Simulation summary

CrF6La (Fm-3m), O_F center, 1/24 substitution by DFT-HSE06 (remark: doubtful) -> calculated largest eigenvalue gap in the neighborhood of the Fermi level 2.576 eV
S3TeZn4 (P-4m2), Cd_Zn center (next to 4 S), 1/16 substitution by DFT-PBEsol -> calculated largest eigenvalue gap in the neighborhood of the Fermi level 1.045 eV, calculated ε(lowest unoccupied) − ε(highest occupied) 1.045 eV
Mg2N3P (Cmc21), Au_P center, 1/6 substitution by DFT-HSE06 -> calculated largest eigenvalue gap in the neighborhood of the Fermi level 2.743 eV, calculated ε(lowest unoccupied) − ε(highest occupied) 1.084 eV, net spin magnetic moment per cell 2 μB, largest local spin magnetic moment μ_spin 0.455 μB; vs measured: undoped Mg2N3P (Cmc21): optical gap = 5.0 eV (at an unstated temperature, by diffuse reflectance spectroscopy)
GaBP2 (Pm), neutral Ga-on-B antisite (site 1 of 3), 24-atom cell by r2SCANh -> calculated largest eigenvalue gap in the neighborhood of the Fermi level 1.144 eV, calculated ε(lowest unoccupied) − ε(highest occupied) 1.144 eV
AgAuK2O4 (Amm2), neutral Vac_O center (site 1 of 2), 32-atom simulation cell by PBEsol+D3(BJ) -> calculated largest eigenvalue gap in the neighborhood of the Fermi level 0.693 eV, calculated ε(lowest unoccupied) − ε(highest occupied) 0.693 eV
ZnSiO3 (Pnc2) by DD-r2SCANH -> calculated largest eigenvalue gap in the neighborhood of the Fermi level 6.147 eV, calculated ε(lowest unoccupied) − ε(highest occupied) 6.147 eV
Cu2Se2Sr (P-3m1), neutral Vac_Cu center, 45-atom simulation cell by DFT-HSE06 -> calculated largest eigenvalue gap in the neighborhood of the Fermi level 1.730 eV, calculated ε(lowest unoccupied) − ε(highest occupied) 0.000 eV
Mg2S7SeZn6 (Cm), neutral Vac_Mg center (site 1 of 2), 32-atom simulation cell by DFT-HSE06 -> calculated largest eigenvalue gap in the neighborhood of the Fermi level 2.472 eV, net spin magnetic moment per cell 2 μB, largest local spin magnetic moment μ_spin 0.425 μB
H6Li2O6Pt (P-3), Na_Li center, 1/6 substitution by TM -> calculated largest eigenvalue gap in the neighborhood of the Fermi level 2.757 eV, calculated ε(lowest unoccupied) − ε(highest occupied) 2.757 eV
K2Pb2Ge2O7 (P-3), Cs substituting for K, 1 in 6 by DFT-HSE06 -> calculated largest eigenvalue gap in the neighborhood of the Fermi level 4.271 eV, calculated ε(lowest unoccupied) − ε(highest occupied) 4.271 eV
strontium aluminum niobate (Fm-3m), Cl_O center, 1/24 substitution by DFT-PBEsol -> calculated largest eigenvalue gap in the neighborhood of the Fermi level 2.861 eV, calculated ε(lowest unoccupied) − ε(highest occupied) 0.000 eV
Cu4GaIn3O8 (P2/m) by DD-RSH-CAM -> calculated largest eigenvalue gap in the neighborhood of the Fermi level 2.580 eV, calculated ε(lowest unoccupied) − ε(highest occupied) 2.580 eV
Ca6O8Pt (Fm-3m), neutral Vac_O center (6-fold site), 30-atom simulation cell by HSE03 -> calculated largest eigenvalue gap in the neighborhood of the Fermi level 2.739 eV, net spin magnetic moment per cell 0.000 μB, largest local spin magnetic moment μ_spin 0.001 μB
IO2 (P21/c), neutral O_i center, 24-atom simulation cell by rev-vdW-DF2 -> calculated largest eigenvalue gap in the neighborhood of the Fermi level 1.685 eV, calculated ε(lowest unoccupied) − ε(highest occupied) 1.685 eV
B2CoO6Sr2 (C2/m), La_Sr center, 1/6 substitution by DFT-HSE06 (remark: not the ground state; doubtful) -> calculated largest eigenvalue gap in the neighborhood of the Fermi level 1.822 eV; vs measured: undoped B2CoO6Sr2 (C2/m): band gap = 3.5 eV (powder, UV-vis diffuse reflectance)
AlIn2N4Sc (Amm2) by DFT-HSE06 -> calculated largest eigenvalue gap in the neighborhood of the Fermi level 2.341 eV, calculated ε(lowest unoccupied) − ε(highest occupied) 2.341 eV
wurtzite CdS (P63mc), Ti substituting for Cd, 5.56% Ti by CAM-B3LYP (remark: doubtful) -> calculated largest eigenvalue gap in the neighborhood of the Fermi level 3.476 eV, calculated ε(lowest unoccupied) − ε(highest occupied) 3.476 eV, net spin magnetic moment per cell 2 μB; vs measured: undoped CdS (P63mc): band gap = 2.42 eV
cubic Hf3N4 (I-43d) by DFT-HSE06 -> calculated largest eigenvalue gap in the neighborhood of the Fermi level 1.955 eV, calculated ε(lowest unoccupied) − ε(highest occupied) 1.955 eV; vs measured: band gap = 1.8 eV (at an unstated temperature, by x-ray absorption and emission)
In2MnZnF6 (Fm-3m) by LDA+U -> calculated largest eigenvalue gap in the neighborhood of the Fermi level 2.735 eV, calculated ε(lowest unoccupied) − ε(highest occupied) 2.735 eV
K2AuSb (Cmcm), neutral Sb vacancy, 32-atom cell by DFT-HSE06 -> calculated largest eigenvalue gap in the neighborhood of the Fermi level 0.937 eV, calculated ε(lowest unoccupied) − ε(highest occupied) 0.000 eV, net spin magnetic moment per cell 1 μB, largest local spin magnetic moment μ_spin 0.037 μB
GaIn6N8Y (P-42m), neutral Y_In center (site 2 of 3), 32-atom simulation cell by DFT-HSE06 -> calculated largest eigenvalue gap in the neighborhood of the Fermi level 1.366 eV, calculated ε(lowest unoccupied) − ε(highest occupied) 1.366 eV
Ac2ClNO (P3m1), neutral Vac_N center, 30-atom simulation cell by DFT-HSE06 -> calculated largest eigenvalue gap in the neighborhood of the Fermi level 1.017 eV, calculated ε(lowest unoccupied) − ε(highest occupied) 0.000 eV, net spin magnetic moment per cell 1 μB, largest local spin magnetic moment μ_spin 0.055 μB
InN8Sc7 (Pmmm) by r2SCAN+D3(BJ)-ATM -> calculated largest eigenvalue gap in the neighborhood of the Fermi level 0.666 eV, calculated ε(lowest unoccupied) − ε(highest occupied) 0.666 eV
N8Sc5Y3 (Cm), As_N center (site 4 of 8), 1/16 substitution by DFT-HSE06 -> calculated largest eigenvalue gap in the neighborhood of the Fermi level 0.595 eV, calculated ε(lowest unoccupied) − ε(highest occupied) 0.595 eV